Simulation summary

[HSE06] rhombohedral LaCuO₃, -1% equibiaxial strain in (10-10) (remark: doubtful): calculated band gap = 0.49 eV
[WC] face-centered cubic gold: volume = 17.3 Å³/atom; vs lab value: volume = 16.96 Å³/atom (diffraction)
[AM05] ZrAg₅ (Cmmm): density of states within about 0.2 eV of the Fermi level = 0.733 states/eV per atom
[GGA-PBEsol] Mn₂CoGe (F-43m), -3% equibiaxial strain in (001) (remark: doubtful: the cell isn't fully relaxed): net moment = 0.73 μB/atom; vs lab value: unstrained Mn2CoGe (F-43m): saturation moment per atom = 0.7475 μB (polycrystal, 5 K, SQUID)
[BLYP] C15 NbCo₂, +1% equibiaxial strain in (001): volume = 13.4 Å³/atom; vs lab value: unstrained NbCo2 (Fd-3m): volume = 12.95 Å³/atom (diffraction)
[GGA-PBEsol] InGa₃N₂As₂ (R3m): density of states within about 0.2 eV of the Fermi level = 0.255 states/eV per atom, shear modulus (Hill average) = 29.53 GPa, Young's modulus (Hill average) = 79.40 GPa, elastic constant C11 = 116.7 GPa, elastic constant C12 = 57.54 GPa, elastic constant C13 = 63.90 GPa
[HISS] Cd2SnSiP4 (I-4): calculated smallest direct gap = 2.373 eV
[rev-vdW-DF2] LuNbN₂ (P6₃/mmc) (remark: doubtful: it includes the strain energy of another functional's geometry): energy of formation = -1.81 eV/atom
[AM05] SnWO₅ (Cm) (remark: doubtful): hole mass (harmonic mean over directions) = 2.213 m_e
[PBEsol0] MgCd₃Te₃Se (R3m): calculated smallest direct gap = 2.322 eV
[r2SCAN+rVV10] Mn2AlSi (I4mm): calculated band gap = 0.00 eV
[rVV10] TlGaSSe (P6₃mc), +3.6% biaxial strain in (0001), no Poisson relaxation: lowest optical phonon at the zone centre (negative if imaginary) = 13.28 cm⁻¹
[GGA-PBEsol] Na₂HfCl₄Br₂ (I4/m) (remark: doubtful): hole mass (harmonic mean over directions) = 2.029 m_e
[CAM-B3LYP+SOC] coesite (silicon(IV) oxide) (C2/c): calculated band gap = 10.99 eV; vs lab value: SiO2 (phase not stated): band gap = 9.0 eV (300 K)
[GGA-PBEsol] NbO (Pm-3m), +3% biaxial strain in the (110) plane: volume = 12.8 Å³/atom; vs lab value: unstrained NbO (Pm-3m): volume = 12.44 Å³/atom (diffraction)
[GGA-PBEsol] PbSnSeTe (R-3m): energy of formation = -0.41 eV/atom
[r²SCAN] TaW3Nb2 (Cmm2), on the lattice of TaW3Mo2: electron-phonon coupling constant λ = 0.488, electrons' mean free path at 300 K = 9.111 nm
[GGA-PBEsol] Ga₃As₂Sb (P3m1) (remark: without LO-TO splitting): top optical phonon = 256 cm-1
[GGA-PBEsol] Ba₃Ti₂SnO₉ (P-3m1) (remark: without LO-TO splitting): top optical phonon = 742 cm-1
[HSE06+D3] cinnabar (mercury(II) sulfide) (P3₂21): lowest optical phonon at the zone centre (negative if imaginary) = 32.66 cm⁻¹
[GGA-PBEsol] B2 NiMn (Pm-3m), +4.5% axial strain along [001] at fixed cross-section (remark: without LO-TO splitting): top optical phonon = 242 cm-1
[BEEF-vdW] LiZrRhSi (F-43m): hole mass (harmonic mean over directions) = 1.001 m_e, shear modulus (Hill average) = 69.05 GPa, Young's modulus (Hill average) = 178.8 GPa, elastic constant C11 = 201.5 GPa, elastic constant C12 = 117.0 GPa
[SG4] TaCo₂Cu (P4/mmm): resistivity times mean free path, ρλ (in the basal plane) = 33.04 10⁻¹⁶ Ω m², resistivity times mean free path, ρλ (along c) = 38.72 10⁻¹⁶ Ω m²
[LDA] Ca₃PBr₃ (Pm-3m) (remark: without LO-TO splitting): top optical phonon = 244 cm-1
[HSE12s] Cd5ZnSSe5 (R3), +0.5% biaxial strain in the (0001) plane: calculated smallest direct gap = 1.861 eV, energy relative to the unstrained cell = 0.398 meV/atom, mean in-plane stress, positive in tension = 0.469 GPa
[r²SCAN] Ba₂OsBiO₆ (R-3), [1-100] axis strained uniaxially by -0.75% (remark: not the ground state; doubtful: the cells may differ in a second way, such as a distortion that only some of them made, so their differences needn't come from the stated change): energy relative to the unstrained cell = 0.127 meV/atom, uniaxial stress, positive in tension = 0.590 GPa
[HSE06] HgBe₃STe₃ (Amm2): calculated band gap = 1.53 eV
[rVV10] Ge3SSe5 (P3m1): volume = 23.2 Å³/atom
[GGA-PBEsol] Nb₄Co (I4/m): bulk modulus = 196 GPa
[GGA-PBEsol] LiAgIn2Te4 (I-4): bulk modulus = 33 GPa
[PET-MAD-S 1.6 (machine-learned potential)] LaLu₃N₂Se₂F₂ (Cm), -1% equibiaxial strain in (010): energy relative to the unstrained cell = 1.763 meV/atom, mean in-plane stress, positive in tension = -1.496 GPa
[WC] CoPtCu₁₀ (C2/m), pressurized to 3 GPa: net moment = 0.10 μB/atom